First-principles data

orthorhombic tin triphosphide (SnP$_{3}$) (Pmm2), on the lattice of SnAs3 by HSE06 (remark: doubtful) => mean magnitude of the group velocity on the Fermi surface 7.921 10⁵ m/s
SrAl2P2 (P63/mmc) by r2SCAN (remark: without LO-TO splitting) => ω$_{max}$(Γ) 443 cm⁻¹
monoclinic PtTa$_{5}$ (C2/m), +1.5% biaxial strain in the (100) plane by EAM (force field) => lowest zone-centre optic mode frequency (negative when imaginary) 67.50 cm⁻¹
tetragonal InZn$_{3}$Ba (I4mm) by WC => electronic DOS in a window of about ±0.2 eV centered on the Fermi energy 0.614 states/eV per atom
CsCuO (Cmcm) by AM05 => V/N 25 A^3/atom [lab value: volume = 25.60 Å³/atom (diffraction)]
cubic In$_{4}$P$_{3}$Bi (P-43m), on the lattice of In4As3Bi by PBEsol+D3 (remark: without LO-TO splitting) => ω$_{max}$(Γ) 266 cm⁻¹
monoclinic ZrHfS$_{2}$Se$_{2}$ (Cm) by rVV10 => V/N 24 A^3/atom
hexagonal GaSr$_{3}$PO$_{3}$ (P6$_{3}$/mmc) by r2SCAN => V/N 22 A^3/atom
orthorhombic BiSbO$_{3}$ (Pna2$_{1}$) by r2SCAN => ΔE$_{f}$ -1.4 eV per atom
rhombohedral ordered Mg$_{0.4}$Cd$_{0.6}$S (R-3m), +1% biaxial strain in the (10-10) plane by r2SCAN => lowest zone-centre optic mode frequency (negative when imaginary) 49.69 cm⁻¹, average ε$_{∞}$ 6.431, static refractive index n(0) averaged over directions 2.536
hexagonal Ga$_{2}$Co$_{3}$Sr (P6/mmm) by PBEsol => V/N 15 A^3/atom
monoclinic Sc$_{2}$SiGeO$_{7}$ (Cm), -2.25% biaxial strain in the (001) plane by HSE06 => theoretical E$_{g}$ (direct) 6.740 eV